r2SCAN run on molybdenum hemicarbide (space group Pnma) finished: ΔEf = -0.15 eV/atom [measured: Mo2C (hexagonal, P63/mmc): formation enthalpy -11 kcal/mol]
HSE06 run on AlAuSiSe4 (space group I-4) finished: V/N = 24.3 Å3/atom
PBEsol run on Zr3P (space group I-4) finished: ΔEf = -0.91 eV/atom
mTASK run on FeCuBr2I2 (space group P1) finished: net magnetization = 0.00 Bohr magnetons per atom
SevenNet-0 (machine-learned potential) run on VPt3 (space group P63/mmc) finished: ΔEf = -0.50 eV/atom [measured: VPt3 (I4/mmm): formation enthalpy -110 kJ/mol (direct synthesis calorimetry at 1473 K)]
r2SCAN run on ZnCd3S3Te (space group P3m1), -1% [11-20] uniaxial strain finished: lattice parameter along the a axis = 4.183 angstrom, lattice constant c = 13.87 angstrom, D_calc = 4.987 g/cm^3, mean NN distance = 2.506 angstrom, minimum distance from Te to its nearest neighbors = 2.747 angstrom, maximum distance from Te to its first-shell neighbors = 2.813 angstrom
r2SCAN run on NbHf2AlO8 (space group I-4m2), biaxial ε∥ = -2.4%, (001) plane finished: computed electronic band gap = 2.80 eV
PBEsol run on Al4PNSb2 (space group I-42m) finished: ΔEf = -0.34 eV/atom
MACE-MPA-0 (machine-learned potential) run on Sn2Mg4S3Se3 (space group Cm) finished: ΔEf = -0.94 eV/atom
PET-MAD-S 1.6 (machine-learned potential) run on AgBaCl6 (space group C2/m) finished: ΔEf = -1.23 eV/atom
PBEsol+D3 run on Sr2GeO2S2 (space group C2/m) (remark: without LO-TO splitting) finished: highest Γ-point phonon frequency = 659 cm-1
HSE06 run on Co3FeHf2 (space group P6_3/mmc) finished: computed electronic band gap = 0.00 eV
AM05 run on Ge3Si2C (space group P3m1) finished: computed electronic band gap = 0.00 eV
PBEsol run on Gd2Pt5Si2 (space group P4/mmm) finished: computed electronic band gap = 0.00 eV
LDA run on AuCu3-type lanthanum tristannide finished: V/N = 25.7 Å3/atom [measured: volume 27.34 Å³/atom (diffraction)]
SevenNet-l3i5+D3(BJ) (machine-learned potential) run on LuScH2Br4 (space group P-62m) finished: ΔEf = -1.59 eV/atom
PET-OMat-S (machine-learned potential) run on Li2TlAsS4 (space group I-42m), +0.5% biaxial strain in the (100) plane finished: strain energy = 0.141 meV atom⁻¹, half-trace of the in-plane stress tensor (compression negative) = 0.190 GPa
PBEsol run on Sn3Pd7 (space group C2/m), biaxial ε∥ = +1%, (001) plane finished: V/N = 16.3 Å3/atom
r2SCAN run on IrTa (space group P4/nmm) finished: density of states within about 0.2 eV of the Fermi energy = 0.835 states/eV per atom, mean Fermi velocity ⟨vF⟩ = 4.299 10⁵ m/s
r2SCAN run on Sn4Se3Te (space group Cmmm), biaxial ε∥ = +1.2%, (010) plane finished: lattice parameter along the a axis = 8.739 angstrom, lattice constant b = 12.20 angstrom, lattice constant c = 4.370 angstrom, D_calc = 5.984 g/cm^3, mean NN distance = 3.027 angstrom, minimum distance from Se to its nearest neighbors = 2.980 angstrom
LDA run on Pd3IrY2 (space group R-3m) finished: computed electronic band gap = 0.00 eV
mBEEF run on zinc blende cadmium(II) selenide, biaxial ε∥ = +1.6%, (110) plane finished: V/N = 29.8 Å3/atom [measured: unstrained CdSe (P63mc): volume 28.05 Å³/atom (diffraction)]
r2SCAN run on PbTm3C (space group Pm-3m) finished: computed electronic band gap = 0.00 eV
r2SCAN-L run on Li5NiTi2 (space group I4/mmm) finished: computed electronic band gap = 0.00 eV
HSE06@PBE run on ZnCdTe2 (space group R3m), biaxial ε∥ = -1%, (0001) plane finished: computed minimum direct energy gap = 1.598 eV
PBEsol run on In3AlCd2Se8 (space group R-3m) (remark: without LO-TO splitting) finished: highest Γ-point phonon frequency = 287 cm-1
MACE-MPA-0 (machine-learned potential) run on CuInCaS3 (space group Cmcm) finished: isotropic shear modulus μ (Hill approximation) = 15.21 GPa, E_Hill = 41.53 GPa, νH = 0.365, polycrystalline longitudinal elastic wave velocity vl = 4.072 km/s, polycrystalline shear wave velocity = 1.875 km/s, ΘD (elastic) = 231.2 K
vdW-DF2 run on Ni2GeO4 (space group Fd-3m), +1.5% uniaxial strain along [110] finished: maximum local spin moment = 1.570 Bohr magnetons, strain energy = 1.340 meV atom⁻¹, applied uniaxial stress (σ > 0 for tension) = 2.788 GPa [measured: unstrained Ni2GeO4 (cubic, Fd-3m): ordered moment 2.2 μB (for Ni, 4.2 K)]
MS-PBEl run on La6YSe8 (space group Fm-3m) finished: ΔEf = -2.03 eV/atom
MACE-MPA-0 (machine-learned potential) run on Au8Cr (space group I4/mmm) finished: isotropic shear modulus μ (Hill approximation) = 24.26 GPa, E_Hill = 68.67 GPa, elastic tensor component C11 = 172.5 GPa, elastic tensor component C12 = 109.0 GPa, elastic tensor component C13 = 125.2 GPa, elastic tensor component C33 = 152.9 GPa
PET-MAD-S 1.6 (machine-learned potential) run on BeRb4AsP (space group P1) finished: polycrystalline shear wave velocity = 1.459 km/s, ΘD (elastic) = 146.3 K
r2SCAN run on PtCoAs (space group F-43m), in the CoNiAs lattice finished: mean NN distance = 2.325 angstrom, average distance from the Pt site to its 4 nearest neighbors = 2.325 angstrom